Simulation summary

USbTe (space group P4/nmm) was studied in r2SCAN+rVV10, where its volume equals 28.8 Å³ per atom. Experimentally, it has a volume of 28.15 Å³/atom (diffraction).
LiGaI<sub>4</sub> (lithium tetraiodogallate) (space group P2<sub>1</sub>/c) was studied in r2SCAN+rVV10, where its volume equals 35.9 Å³ per atom.
Ba3Fe2O7 (space group Cmcm) was studied in DFT-HSE06, where its volume equals 13.8 Å³ per atom.
10H-SiC (space group P3m1) was studied in DFT-PBE, where its volume equals 10.5 Å³ per atom. As measured, it has a volume of 10.34 Å³/atom (diffraction).
Within DFT-r2SCAN, the potassium barium scandium telluride KBa<sub>2</sub>ScTe<sub>4</sub> (space group Cmmm) is found to have a volume of 39.1 Å³ per atom.
the barium calcium fluoride BaCa<sub>2</sub>F<sub>6</sub> (space group P-3m1) was studied in DFT-HSE06, where its volume equals 15.7 Å³ per atom.
Ba2PdCl2 (space group P-3m1) was studied in DFT-PBE, where its volume equals 34.7 Å³ per atom.
Within r2SCAN+rVV10, ThOs intermetallic (space group P6<sub>3</sub>/mmc) is found to have a volume of 23.8 Å³ per atom.
BaPtSi3 (space group I4mm) was studied in r2SCAN+rVV10, where its volume equals 19.5 Å³ per atom.
Tl3AsO4 (space group P63) was studied in DFT-PBE, where its volume equals 24.7 Å³ per atom.
Within DFT-r2SCAN, Na<sub>2</sub>Ba<sub>2</sub>(O<sub>2</sub>)<sub>3</sub> (space group I2<sub>1</sub>3) is found to have a volume of 16.1 Å³ per atom.
the copper platinum oxide CuPt<sub>5</sub>O<sub>8</sub> (space group P-4m2) was studied in DFT-PBEsol, where its volume equals 12.1 Å³ per atom.
MgS (space group F-43m) was studied in DFT-r2SCAN, where its volume equals 22.8 Å³ per atom. In experiments on MgS (Fm-3m), the volume is 17.61 Å³/atom (diffraction).
the uranium cobalt arsenide UCoAs<sub>2</sub> (space group P4/nmm) was studied in DFT-r2SCAN, where its volume equals 18.1 Å³ per atom. In the lab, it shows a volume of 17.95 Å³/atom (diffraction).
Within DFT-r2SCAN, the potassium iron selenide KFeSe<sub>2</sub> (space group P2<sub>1</sub>/c) is found to have a volume of 28.4 Å³ per atom.
Within r2SCAN+rVV10, the thorium zirconium telluride ThZr<sub>2</sub>Te<sub>6</sub> (space group R-3) is found to have a volume of 34.0 Å³ per atom.
Li<sub>3</sub>B<sub>2</sub>Cl<sub>9</sub> (space group P-1) was studied in r2SCAN+rVV10, where its volume equals 21.5 Å³ per atom.
Within r2SCAN+rVV10, Rb2BiAs (space group P212121) is found to have a volume of 39.6 Å³ per atom.
SrMg<sub>2</sub>Bi<sub>2</sub> intermetallic (space group P-3m1) was studied in DFT-r2SCAN, where its volume equals 32.0 Å³ per atom.
Within DFT-r2SCAN, CeLu2Si2C (space group P4/mmm) is found to have a volume of 20.8 Å³ per atom.
YIrSn (space group P-62m) was studied in DFT-r2SCAN, where its volume equals 21.1 Å³ per atom.
the rubidium manganese iron fluoride RbMnFeF<sub>6</sub> (space group P4/nmm) was studied in r2SCAN+U, where its volume equals 15.1 Å³ per atom.
the rubidium yttrium fluoride RbY<sub>2</sub>F<sub>7</sub> (space group Cmmm) was studied in DFT-r2SCAN, where its volume equals 17.2 Å³ per atom.
Na7Re2N7 (space group P1) was studied in DFT-r2SCAN, where its volume equals 16.6 Å³ per atom.